With PBE+D3(BJ), we obtain for CuZnS2 [P-6m2] a calculated electronic band gap of 0.00 eV.

With GGA-PBEsol, we obtain for Ag2Al3Co [P3m1] (ferromagnetic (10-10) planes stacked antiferromagnetically) a calculated electronic band gap of 0.00 eV.

With HSE06@PBE, we obtain for AlGa3N4 [P-43m] (-1% uniaxial deformation along [111]) a calculated electronic band gap of 3.41 eV. Measurements on Al0.25Ga0.75N (alloy) find an optical gap of 4.2 eV (film, nanostructure, 10 K, approximate absorption edge, waveguide layer in GaN quantum dot heterostructure, photoluminescence excitation).

Calculations on MoTa6 [C2/m] (+3% uniaxial deformation along [010]) with GGA-PBE yield a calculated electronic band gap of 0.00 eV.

Calculations on Ag5AuSn2 [Pm] with GGA-PBEsol yield a calculated electronic band gap of 0.00 eV.

With LDA, we obtain for MoSeTe [P-6m2] a calculated electronic band gap of 0.59 eV.

With GGA-PBE, we obtain for HfZr3O8 [P-4m2] (-1% uniaxial strain along [110]) a calculated electronic band gap of 4.21 eV.

Calculations on O2Sn [P6222] with HSE06@PBE yield a calculated electronic band gap of 3.62 eV. In experiments on O2Sn (P42/mnm), the band gap is 3.59 eV.

With SCAN, we obtain for CMg2PY [P4mm] (remark: doubtful: the gap is so narrow that the bands may be crossed or inverted) a calculated electronic band gap of 0.04 eV.

With r²SCAN, we obtain for a free-standing 2D crystal of NbSeTe (biaxially strained in plane by +2%) a calculated electronic band gap of 0.00 eV.

Calculations on ThCr2Si2-type As2LaNi2 (under 1.5 GPa pressure) with GGA-PBEsol yield a calculated electronic band gap of 0.00 eV.

Calculations on Mo2S6W [Cm] (-1.5% uniaxial deformation along [010]) with HSE06@PBE yield a calculated electronic band gap of 1.32 eV.

With B3LYP, we obtain for Al2AsP [P3m1] a calculated electronic band gap of 3.14 eV.

Calculations on TaVC2 [P4/mmm] with GGA-PBE yield a calculated electronic band gap of 0.00 eV.

With GGA-PBE, we obtain for ScSiZn [P-6m2] a calculated electronic band gap of 0.00 eV.

Calculations on delta′-NNb (initial symmetry P63/mmc) with r²SCAN yield a calculated electronic band gap of 0.00 eV. Experiment gives NNb (Fm-3m) a band gap of 0 eV (a metal, no gap).

With GW (G₀W₀@PBEsol), we obtain for 3C-CSi [F-43m] (under biaxial strain of +1% in the (001) plane) a calculated electronic band gap of 2.07 eV. As measured, unstrained CSi (3C, F-43m) has a band gap of 2.36 eV (298 K).

Calculations on BiFeO3 [R3c] (+1.5% biaxial strain in the (0001) plane, other dimensions held) with LDA+U (remark: not the ground state) yield a calculated electronic band gap of 0.78 eV.

Calculations on AlAs6Ga5 [P3m1] (under biaxial strain of -1.2% in the (0001) plane) with HSE06@PBE yield a calculated electronic band gap of 1.52 eV.

Calculations on Ge4Ni7PdSi4 [Pm] (+1.6% uniaxial deformation along [001]) with r2SCAN+SOC yield a calculated electronic band gap of 0.00 eV.

With HSE, we obtain for Si5C3 [P-43m] (+1.5% biaxial strain in the (001) plane) a calculated electronic band gap of 0.26 eV.

Calculations on LuNbO8Si2 [I-4m2] (under biaxial strain of -3% in the (001) plane) with HSE06@PBE yield a calculated electronic band gap of 5.10 eV.

Calculations on LiNaO6Ta2 [R32] (+4.5% strain along the [1-100] axis, no transverse cell relaxation) with HSE06@PBE yield a calculated electronic band gap of 4.55 eV.

With HSE06@PBE, we obtain for 3R-MoS2 [R3m] (+1% (0001) biaxial strain, out-of-plane dimension fixed) a calculated electronic band gap of 1.24 eV.

With HSE06@PBE, we obtain for Al2As3Ga [I-4m2] (+2% (001) biaxial strain, out-of-plane dimension fixed) a calculated electronic band gap of 1.43 eV.

With GGA-PBEsol, we obtain for NbO12Ti5 [C2/m] (under biaxial strain of -1.6% in the (001) plane) a calculated electronic band gap of 0.00 eV.

Calculations on Br3La2N [Ibam] (under 3 GPa pressure) with HSE06@PBE yield a calculated electronic band gap of 4.19 eV.

Calculations on HfO8Si2Zr [C222] with HSE06@PBE yield a calculated electronic band gap of 5.47 eV.

With GGA-PBEsol, we obtain for CdMgSSe [P3m1] (under biaxial strain of +0.5% in the (11-20) plane) a calculated electronic band gap of 1.24 eV.

Calculations on BGaP2 [P3m1] (+1% uniaxial deformation along [0001]) with revPBE yield a calculated electronic band gap of 0.35 eV.

With LDA, we obtain for wurtzite InAs [P63mc] (+2.25% shear strain between [1-100] and [11-20]) a calculated electronic band gap of 0.00 eV. Experiment gives InAs (wurtzite, P63mc) a band gap of 0.44 eV (nanostructure, 300 K, polarized photocurrent spectroscopy).

With GGA-PBEsol, we obtain for 3R graphite (C) (initial symmetry C2/m) a calculated electronic band gap of 0.00 eV. Measurements on C (diamond, Fd-3m) find a band gap of 5.4 eV (298 K).